First-principles data

Calculations on Y3ScO6 [Ibca] with DFT-r2SCAN yield a mean atomic volume of 14.2 Å3/atom. Calculations on MoIn15Al16Sb32 [P-42m] with r²SCAN+rVV10 yield a mean atomic volume of 31.6 Å3/atom. With DFT-r2SCAN, we obtain for Ga₄O₈H₈Cl₃F [P1] a mean atomic volume of 11.5 Å3/atom. Calculations on CdMgBa₃Sb₂Te₂ [R3m] with r²SCAN+rVV10 yield a mean atomic volume of 36.9 Å3/atom. With DFT-r2SCAN, we obtain for Al₃₄N₃₆H₆ [Cm] a mean atomic volume of 9.9 Å3/atom. Calculations on Ni3SeS [R3] with DFT-PBEsol yield a mean atomic volume of 13.6 Å3/atom. With DFT-r2SCAN, we obtain for Sn₂₆Pd₂₇Ti₂₅ [R3] a mean atomic volume of 19.6 Å3/atom. With DFT-r2SCAN, we obtain for Sc₃SbS₆ [C2/m] a mean atomic volume of 22.8 Å3/atom. Calculations on Sr4V3O10 [I4/mmm] with DFT-r2SCAN yield a mean atomic volume of 12.1 Å3/atom. With DFT-r2SCAN, we obtain for Pt₃Na₂P [R3̄m] a mean atomic volume of 16.3 Å3/atom. Calculations on PdNi₃B₂ [Fmm2] with DFT-r2SCAN yield a mean atomic volume of 9.4 Å3/atom. As measured, Nb2Tl4S11 (P-1) has a volume of 25.44 Å³/atom (diffraction). Calculations on Nb₂Tl₄S₁₁ [C2] with DFT-r2SCAN yield a mean atomic volume of 28.6 Å3/atom. Calculations on Sc₆GeS₃ [P2₁/m] with r²SCAN+rVV10 yield a mean atomic volume of 19.6 Å3/atom. Calculations on Al₃SbP₂ [P4̄m2] with r²SCAN+rVV10 yield a mean atomic volume of 23.0 Å3/atom. With r²SCAN+U, we obtain for MnSr₂SbO₆ [I4/m] a mean atomic volume of 12.5 Å3/atom. Calculations on Sc₇Ge₂B₁₀Bi [P3m1] with DFT-r2SCAN yield a mean atomic volume of 12.9 Å3/atom. Calculations on Zn₂CuTi [P4/mmm] with DFT-r2SCAN yield a mean atomic volume of 14.3 Å3/atom. With DFT-r2SCAN, we obtain for LiCu2Cd4Ga3Se10 [C2] a mean atomic volume of 24.8 Å3/atom. With r²SCAN+U, we obtain for MnTi3O8 [C2/m] a mean atomic volume of 12.5 Å3/atom. As measured, ScSe (Fm-3m) has a volume of 20.09 Å³/atom (diffraction). With DFT-r2SCAN, we obtain for ScSe [P63/mmc] a mean atomic volume of 20.6 Å3/atom. With DFT-r2SCAN, we obtain for VNF [P4/mmm] a mean atomic volume of 10.0 Å3/atom. Calculations on Sr₆O₅S [C2/m] with DFT-r2SCAN yield a mean atomic volume of 18.9 Å3/atom. With DFT-r2SCAN, we obtain for Ta₁₆Ca₈O₃₁ [Pm] a mean atomic volume of 12.7 Å3/atom. Calculations on Be₂YB₁₃ [C2/m] with r²SCAN+rVV10 yield a mean atomic volume of 8.0 Å3/atom.